First-principles data

Tl4CdTe3 (Ibam, No. 72) by r²SCAN+rVV10 => enthalpy of formation -0.35 eV per atom
TiVMn (Cmcm, No. 63), double counting: fixed, kelvin: 600 by PBEsol+DMFT at 600 K with a fixed double counting, paramagnetic => DMFT gap in the paramagnetic phase 0.0 eV, m*/m_band (DMFT) 1.3, DMFT Sommerfeld coefficient per mole of formula units 6.3 mJ/(mol K²), largest long-lived local moment along one axis in paramagnetic DMFT 0.3 μB, largest instantaneous local magnetic moment along one axis from DMFT 2.12 μB
UIr2Zn3 (P6/mmm, No. 191) by PBE => site magnetic moment (max.) 1.62 μB, magnetization 0.21 T, magnitude of the spin polarisation P at the Fermi energy 51 %, lowest energy among non-FM spin configurations, referenced to FM 20 meV per magnetic atom
ThOSe (P2_13, No. 198) by PBE => V/N 21.5 Å³ per atom; vs experiment: ThOSe (P4/nmm): volume 18.88 Å³/atom (100 K, diffraction)